Simulation summary

Formula & Symmetry & System & Theory & Result & measured \\
\hline
Cs₂Rb₂AuBr₃ & Cmmm, no. 65 & - & r2SCAN & highest zone-centre vibration of the computed cell 89.98 cm⁻¹; energy of mixing from Cs4AuBr3 and Rb4AuBr3 in the Cmmm structure 9.434 meV/atom & - \\
AgHg₂ScSe₃S & Cm, no. 8 & - & r2SCAN+rVV10 & formation energy -0.68 eV per atom & - \\
B₃N₂As & I4̄m2, no. 119 & - & PBEsol on HSE06 bands + spin-orbit coupling & hole mobility at 300 K (in the basal plane) 125.5 cm²/(V s); hole mobility at 300 K (along c) 5.579 cm²/(V s); hole mobility at 300 K (along the stress) 5.579 cm²/(V s); hole mobility at 300 K (across the stress, on average) 125.5 cm²/(V s) & - \\
SrAgO₂ & P4/mmm, no. 123 & - & SCAN & density of states within about 0.2 eV of the Fermi level 0.150 states/eV per atom; mean Fermi velocity 8.544 10⁵ m/s & - \\
CuCdVO₄ & Cmcm, no. 63 & - & Hartree-Fock & theoretical band gap 11.27 eV & - \\
RuNiCu & I4mm & - & rev-vdW-DF2 & volume 12.1 Å³ per atom & - \\
La₂PdGe & Amm2, no. 38 & - & PET-MAD-S 1.6 (machine-learned potential) & lowest optical phonon at the zone centre (negative if imaginary) 74.16 cm⁻¹ & - \\
Zr2GaC & R-3m & - & N12 & volume 16.3 Å³ per atom & - \\
CaAu₂AgZn₂ & P3̄m1, no. 164 & - & PBEsol & volume 18.5 Å³ per atom & - \\
In4P3As & R-3m & - & PBEsol & lowest optical phonon at the zone centre (negative if imaginary) 63.08 cm⁻¹ & - \\
ordered In₀.₇₅Ga₀.₂₅As & R3m, no. 160 & lattice fixed to that of In₃GaP₄ & r2SCAN & mean distance to the nearest neighbour 2.485 Å; mean distance from the As site to its 4 nearest neighbours 2.513 Å & - \\
ε-Fe & - & - & EAM (force field) & volume 11.9 Å³ per atom & Fe (Im-3m): volume = 11.78 Å³/atom (diffraction) \\
YScSe₂ & R3m, no. 160 & - & mBEEF & volume 22.5 Å³ per atom & - \\
Zr₄AgGa & I422, no. 97 & - & PBEsol & volume 20.1 Å³ per atom & - \\
YLuV₂Se₈ & I4̄, no. 82 & +1.5% (001) biaxial strain & BLYP & energy relative to the unstrained cell 2.637 meV/atom; mean in-plane stress, positive in tension 1.046 GPa & - \\
Nb₅Ni & Cmmm, no. 65 & P = 20 GPa & vdW-DF3-opt1 & density of states within about 0.2 eV of the Fermi level 0.903 states/eV per atom & - \\